With PET-OMAD-S (machine-learned potential), we obtain for antifluorite lithium sulfide in Fm-3m, No. 225 (-3% uniaxial strain along [111]) a mean κ_lat (T = 300 K) of 12.76 W/(m·K), a phonon thermal conductivity perpendicular to the c-axis at 300 K of 12.17 W/(m·K), a c-axis phonon thermal conductivity κph at T = 300 K of 13.92 W/(m·K) and a lattice thermal conductivity (κxx + κyy + κzz)/3 at 300 K with one isotope per element of 13.24 W/(m·K).
Calculations on calcite-type scandium borate (at 1.5 GPa) with PET-MAD-S 1.6 (machine-learned potential) yield a mean κ_lat (T = 300 K) of 16.62 W/(m·K), a phonon thermal conductivity perpendicular to the c-axis at 300 K of 16.35 W/(m·K), a c-axis phonon thermal conductivity κph at T = 300 K of 17.17 W/(m·K) and a lattice thermal conductivity (κxx + κyy + κzz)/3 at 300 K with one isotope per element of 16.78 W/(m·K). When ScBO3 (R-3c) at ambient pressure is measured, the thermal conductivity is 23 W/(m K) (along c, 300 K, absolute steady-state longitudinal heat flow).